{"compound": "chalcopyrite-type ZnSiP2", "observed": "smallest direct gap 3.03 eV (80 K, thermoreflection)", "method": "N12", "calculated minimum direct energy gap [eV]": 1.495}
{"compound": "TaTiAlMo5", "space_group": "I4mm", "method": "optPBE-vdW", "mean atomic volume [A^3/atom]": 16.1}
{"compound": "Nb2N", "space_group": "P4_2/mnm", "method": "r2SCAN meta-GGA", "mean atomic volume [A^3/atom]": 13.7}
{"compound": "ZnAl2SnO6", "space_group": "R3", "system": "R3 ordering, 77% unlike pairs", "method": "rigid-ion Morse (force field)", "mean atomic volume [A^3/atom]": 9.7}
{"compound": "Sn2Ge2SeTe3", "space_group": "Cmmm", "method": "GGA-PBEsol", "mean atomic volume [A^3/atom]": 27.3}
{"compound": "scheelite LuVO4", "system": "under uniaxial strain of +2.4% in the [100] direction", "observed": "unstrained LuVO4 (I41/amd): volume 12.80 Å³/atom (298 K, diffraction)", "method": "r2SCAN meta-GGA", "mean atomic volume [A^3/atom]": 11.5}
{"compound": "Li5BiO5", "space_group": "C2/m", "method": "mBJ", "harmonic average of the effective mass of holes over crystal directions [m0]": 1.380}
{"compound": "MgC2", "space_group": "P4_2/mnm", "system": "-0.8% (001) biaxial strain", "method": "GGA-PBEsol", "E_onset (α = 10 μm⁻¹) [eV]": 4.505, "R(589 nm) [%]": 15.90, "refractive index at 589 nm": 2.326, "k (589 nm)": 0.000, "refractive index at 193 nm": 1.709, "k (193 nm)": 2.068}